{"compound": "Pb₂Mg₂Se₃Te", "space_group": "P3m1, trigonal", "method": "r2SCAN", "calculated minimum direct energy gap [eV]": 1.963}
{"compound": "Al₆GaN₇", "space_group": "R3m, rhombohedral", "system": "biaxially strained by -3% in the (0001) plane", "method": "r²SCAN+D3(BJ)", "calculated minimum direct energy gap [eV]": 3.924}
{"compound": "ordered Ge₁.₅Si₁.₅N₄", "space_group": "C2, monoclinic", "method": "PBEsol+D3(BJ)", "calculated minimum direct energy gap [eV]": 2.918}
{"compound": "Al₈In₂P₅Sb₅", "space_group": "Cm, monoclinic", "system": "+1.5% axial strain in the [010] direction", "method": "HSE06@PBE", "calculated minimum direct energy gap [eV]": 1.192}
{"compound": "Al₂HgTe₄", "space_group": "I-4, tetragonal", "system": "at 4 GPa", "method": "HSE06", "calculated minimum direct energy gap [eV]": 2.074}
{"compound": "AlInB₂N₄", "space_group": "Pm, monoclinic", "method": "PBE", "calculated minimum direct energy gap [eV]": 0.819}
{"compound": "AlLaSe₃", "space_group": "I-4m2, tetragonal", "method": "GW (G₀W₀@PBE)", "calculated minimum direct energy gap [eV]": 1.248}
{"compound": "wurtzite CdTe", "space_group": "P6₃mc, hexagonal", "system": "biaxially strained by +1% in the (11-20) plane", "method": "PBE0", "calculated minimum direct energy gap [eV]": 2.042, "lab value": "CdTe (P63mc): band gap = 1.47 eV (film, UV-Vis absorption)"}
{"compound": "Na2MoO4", "space_group": "Fd-3m", "system": "+2% biaxial strain in the (001) plane, other dimensions held", "method": "HSE06@PBE", "calculated minimum direct energy gap [eV]": 6.312, "lab value": "unstrained Na2MoO4 (Fd-3m): optical gap = 4.57 eV (absorption edge from [F(R)hv]^2 plot, UV-Vis diffuse reflectance)"}
{"compound": "GaAlIn₆S₈", "space_group": "Amm2, orthorhombic", "system": "biaxially strained by -1.2% in the (010) plane", "method": "HSE06@PBE", "calculated minimum direct energy gap [eV]": 1.443}
{"compound": "Al₂GaSb₃", "space_group": "P3m1, trigonal", "method": "HSE06@PBE", "calculated minimum direct energy gap [eV]": 1.168}
{"compound": "YNbO2S2", "space_group": "P-4m2", "method": "HSE06", "calculated minimum direct energy gap [eV]": 0.844}
{"compound": "AlB₃N₄", "space_group": "Pmm2, orthorhombic", "system": "at 3 GPa", "method": "vdW-DF2", "calculated minimum direct energy gap [eV]": 3.151}
{"compound": "ordered GaSe₀.₂₅S₀.₇₅", "space_group": "P3m1, trigonal", "method": "rSCAN", "calculated minimum direct energy gap [eV]": 1.854}
{"compound": "ordered W₀.₂₅Mo₀.₇₅Te₂", "space_group": "P-6m2, hexagonal", "system": "biaxially strained by +2.4% in the (0001) plane", "method": "HSE06@PBE", "remark": "doubtful: the k-points may have missed a band edge, or a crossing of bands", "calculated minimum direct energy gap [eV]": 1.274}
{"compound": "InAl4Sb5", "space_group": "R3m", "method": "r²SCAN+rVV10", "calculated minimum direct energy gap [eV]": 1.182}
{"compound": "SnSi4", "space_group": "C2", "system": "on the lattice of GeSi4", "method": "HSE06@PBE", "calculated minimum direct energy gap [eV]": 1.563}
{"compound": "FeB₂", "space_group": "Pnma, orthorhombic", "system": "biaxially strained by +1% in the (010) plane", "method": "GW (G₀W₀@PBE)", "calculated minimum direct energy gap [eV]": 0.703}
{"compound": "Ba2ZrTiO6", "space_group": "Amm2", "system": "+2% biaxial strain in the (100) plane", "method": "HSEsol", "calculated minimum direct energy gap [eV]": 4.877}
{"compound": "KAsO₂", "space_group": "R-3m, rhombohedral", "method": "HSE06@PBE", "calculated minimum direct energy gap [eV]": 2.911}
{"compound": "zinc-blende AlAs", "space_group": "F-43m", "system": "-3% biaxial strain in the (001) plane", "method": "PBEsol", "calculated minimum direct energy gap [eV]": 1.978, "lab value": "unstrained AlAs (cubic, F-43m): smallest direct gap = 2.95 eV"}
{"compound": "ordered K₁.₅Na₁.₅Bi", "space_group": "P-6m2, hexagonal", "method": "HSE06+D4", "calculated minimum direct energy gap [eV]": 0.339}
{"compound": "gamma-P₃N₅", "system": "under biaxial strain of -3.6% in the (001) plane, other dimensions fixed", "method": "rSCAN", "calculated minimum direct energy gap [eV]": 3.812}
{"compound": "ZnGaInO₄", "space_group": "R3m, rhombohedral", "system": "-3.6% axial strain in the [0001] direction", "method": "LAK", "calculated minimum direct energy gap [eV]": 2.074, "lab value": "unstrained ZnGaInO4 (R-3m): band gap = 3.5 eV (single crystal)"}